Calculations on NiGe3 (P-3m1, no. 164) with DFT (r2SCAN) yield an atomic volume of 18 Å³/atom.
With r2SCAN+rVV10, we obtain for PdIn2SiSe6 (P-1, no. 2) an atomic volume of 25 Å³/atom.
Calculations on Zn3AlAs3 (P4/nmm) with r2SCAN+rVV10 yield an atomic volume of 21 Å³/atom.
With DFT (r2SCAN), we obtain for Cr3Pd (Pm-3n) a ρ_calc of 7.57 g/cc, an atomization energy per atom of 3.55 eV atom⁻¹ and a density of states at the Fermi level of 1.003 per eV per atom.
Calculations on Re5Os4B (P6_3/mmc, no. 194) with DFT (r2SCAN) yield an atomic volume of 14 Å³/atom.
Calculations on YCoB2O6 (C2/c, no. 15) with r2SCAN+U yield a calculated E_gap of 2.6 eV.
Calculations on ordered W1.5Mo1.5Co2BeC (F-43m, no. 216) with DFT (r2SCAN) yield a modulus of rigidity of 147 GPa and a Young's modulus of elasticity of 374 GPa.
With DFT (r2SCAN), we obtain for layered LiTiO2 (R-3m) a maximum hopping amplitude t_max of the frontier d bands of 0.463 eV, an energy spread of the frontier d-orbital levels of 0.12 eV, a frontier d-band width W of 2.72 eV and a dimensionality of the strong-hopping network of 2.
With DFT (r2SCAN), we obtain for HfFe (Cmcm, no. 63) a modulus of rigidity of 21 GPa and a Young's modulus of elasticity of 60 GPa.
With DFT (r2SCAN), we obtain for NiPd4Hg3 (P4/mmm, no. 123) an E_form of -0.1 eV atom⁻¹.
With hybrid DFT (HSE06), we obtain for AlVO3 (R32, no. 155) a calculated E_gap of 2.5 eV.
Calculations on MgMn4Ge3 (Pnma, no. 62) with DFT (r2SCAN) yield an E_form of -0.1 eV atom⁻¹.
With PBEsol+DMFT at 600 K with a fixed double counting, paramagnetic, we obtain for Fe9Si (P4/mmm) (double counting: fixed, bands: pbesol, kelvin: 600) a PM-state E_gap (DMFT) of 0.0 eV, a largest dynamically screened local magnetic moment along a single axis in the paramagnetic phase (DMFT) of 2.17 μB and a largest instantaneous local magnetic moment along one axis from DMFT of 2.53 μB.
Calculations on Y2C3Se (C2/m) with DFT (r2SCAN) yield an atomic volume of 18 Å³/atom.
With hybrid DFT (HSE06), we obtain for strontium monotelluride (SrTe) (I-43m, no. 217) a calculated minimum direct band gap of 1.54 eV. In experiments on SrTe (Fm-3m), the smallest direct gap is 3.6 eV (optical spectroscopy).
With r2SCAN+rVV10, we obtain for NiCoMnMo4B7N7Se2S6Cl6 (P-3, no. 147) an atomic volume of 16 Å³/atom.